Computed values

| Crystal | Symmetry | System | Functional | Result | experiment |
|---|---|---|---|---|---|
| CsY5S8 | C2/m, monoclinic | - | r2SCAN meta-GGA | volume per atom 27.5 Å3/atom | - |
| KSeO4 | P-1, triclinic | - | MACE-MPA-0+D3(BJ) (machine-learned potential) | bulk modulus B 22 GPa | - |
| Ga3AlPSb3 | R3m, rhombohedral | +1% biaxial strain parallel to (0001) | DFT-LDA | density of states within about 0.2 eV of the Fermi energy 0.048 states/eV per atom | - |
| NaFeAlH6 | P312, trigonal | - | r2SCAN meta-GGA | computed smallest direct gap 1.693 eV | - |
| Fe3N2 | R-3c, rhombohedral | - | HSE06 hybrid DFT | volume per atom 8.4 Å3/atom | - |
| delta-gallium monoselenide | - | - | rev-vdW-DF2 | volume per atom 25.0 Å3/atom | volume = 24.41 Å³/atom (diffraction) |
| WMoP2As2 | Cm, monoclinic | +2.25% biaxial strain parallel to (010) | r2SCAN meta-GGA | density of states within about 0.2 eV of the Fermi energy 0.157 states/eV per atom; elastic strain energy 17.16 meV/atom; average in-plane normal stress (+ tensile, − compressive) 7.525 GPa | - |
| SrSbO3 | C2/m | - | HSE06 hybrid DFT | E_form -2.06 eV atom⁻¹ | - |